Computed values

DFT (PBEsol) predicts that GaAl5N6 in P31m has an elastic constant C13 of 103.7 GPa, an elastic constant C33 of 368.7 GPa, an elastic constant C44 of 106.4 GPa, a Poisson's ratio (Voigt–Reuss–Hill average) of 0.255 and an empirical-model Hv of 17.74 GPa. rVV10 gives a two-dimensional crystal of rhombohedral TiMgSnTe₄ in R3m, rhombohedral (thickness of 2 layers) a magnetization M of 0.06 μB/atom. DFT (LDA) predicts that tetragonal CuSr₂O₄ in I4/mmm, tetragonal (remark: doubtful) has a mean density of states in a window of roughly ±0.2 eV centred on E_F of 0.434 states/eV per atom. DFT (LDA) gives a neutral Si vacancy in stishovite (SiO2) in P42/mnm (24-atom cell) (remark: doubtful: the moment doesn't fit the electron count, so bands are partly filled on this k-mesh) a total magnetic moment per cell of 2.719 Bohr magnetons and a maximum site-projected spin moment of 0.432 Bohr magnetons. DFT (LDA) predicts that a substitutional As impurity at the Te site (AsTe) in trigonal PtSTe in P3m1, trigonal (on 1 of 9 sublattice sites) has a mean density of states in a window of roughly ±0.4 eV centred on E_F of 0.253 states/eV per atom. DFT (PBEsol) gives a neutral Ga-on-Cu antisite in Cu2GaInO4 in P-3m1 (32-atom cell) an avg. 1NN radial relaxation around the defect (+ outward, − inward) of 0.032 angstrom and a maximum displacement of a host atom from its unrelaxed position of 0.117 angstrom. MACE-MPA-0 (machine-learned potential) gives LaSi2NbO8 in I-4m2 a G_VRH of 54.74 GPa, an E_VRH of 147.7 GPa, an elastic constant C11 of 268.5 GPa, an elastic constant C12 of 46.77 GPa, an elastic constant C13 of 123.0 GPa and an elastic constant C33 of 417.1 GPa. DFT (r2SCAN) gives neutral antisite In on the Ga sublattice (InGa) (site 2 of 2) in hexagonal Ga₂InP₃ in P6₃mc, hexagonal (36-atom cell, chemical potentials of the pure elements) a defect formation energy of 0.27 eV. DFT (r2SCAN) predicts that the fcc NiH(110) surface (9.1 Å thin film) has a work function φ of 4.42 eV. DFT (PBE) predicts that the orthorhombic VCrO₄(110) surface in Cmcm, orthorhombic (13.9 Å thin film) has a maximum site-projected spin moment of 2.160 Bohr magnetons. optB88-vdW predicts that neutral antisite P on the Nb sublattice (PNb) (site 1 of 3) in monoclinic ordered Ta₀.₂₅Nb₀.₇₅As₀.₂₅P₀.₇₅ in Cm, monoclinic (24-site supercell) has a mean density of states in a window of roughly ±0.4 eV centred on E_F of 0.397 states/eV per atom. DFT (PBEsol) gives HfC in Immm a mean density of states in a window of roughly ±0.4 eV centred on E_F of 0.148 states/eV per atom, an isotropically averaged Drude plasma energy of 3.528 eV and a ρ_0λ averaged over transport directions of 27.17 10⁻¹⁶ Ω m². PET-OMat-S (machine-learned potential) gives a neutral Fe vacancy (VFe) in rhombohedral FeBr₃ in R3̄, rhombohedral (bromine-rich, 32 atoms/cell) (remark: doubtful: it includes the strain energy of another functional's geometry) a defect formation energy of -0.66 eV. DFT (PBE) predicts that the cubic In₃Mg(111) surface in Pm3̄m, cubic (5.4 Å thin film) (remark: doubtful) has a mean density of states in a window of roughly ±0.2 eV centred on E_F of 0.685 states/eV per atom. DFT (PBE) predicts that trigonal GaAlFeF₉ in P3m1, trigonal (remark: doubtful: the cell and its end members may not have kept one structure) has a mixing enthalpy with respect to P3̄m1 FeAl₂F₉ and P3̄m1 FeGa₂F₉ of 1.823 meV/atom. PET-OMAD-S (machine-learned potential) predicts that a neutral Al-on-Au antisite in Al2Au in I4/mcm (24-atom cell, Au-rich) has a defect formation energy of 1.08 eV. SCAN gives rock-salt YAs in Fm-3m a mean density of states in a window of roughly ±0.4 eV centred on E_F of 0.094 states/eV per atom. DFT (PBE) gives the rhombohedral ordered Ga₀.₆Al₀.₄Sb(112̄0) surface in R3m, rhombohedral (4.3 Å thin film) (remark: doubtful: it includes the strain energy of another functional's geometry) a surface energy per unit area of 0.38 J/m². Measurements on MoTe2 (P63/mmc) find a volume of 24.96 Å³/atom (diffraction). r2SCAN+rVV10 gives 2H-MoTe₂ in P6₃/mmc, hexagonal a volume per atom of 25.7 Å³ per atom. PBE+D3(BJ) predicts that rhombohedral Mo₂NbTaO₁₁ in R3m, rhombohedral has a volume per atom of 15.6 Å³ per atom. DFT (PBE) gives a substitutional B impurity at the Si site (BSi) in rhombohedral ordered Sn₀.₂₅Si₀.₂₅Ge₀.₅ in R3m, rhombohedral (on 1 of 7 sublattice sites) an energy of substitution of 1.07 eV. DFT (PBE) gives cubic Ge₃C₅ in P4̄3m, cubic a unit-cell edge length a of 4.361 angstrom. HSE06@PBE predicts that the (001) surface of MgC2 in I4/mmm (14.1 Å film) has an ionization potential (IP) of 7.63 eV. DFT (PBE) gives RhPd2 in C2/m a unit-cell edge length a of 14.28 angstrom, a unit-cell parameter b of 2.774 angstrom, a lattice constant c of 4.775 angstrom, a ρ_calc of 11.76 g/cm3, an avg. NN distance r_NN of 2.709 angstrom and an interaxial angle β in the conventional cell of 109.4 deg.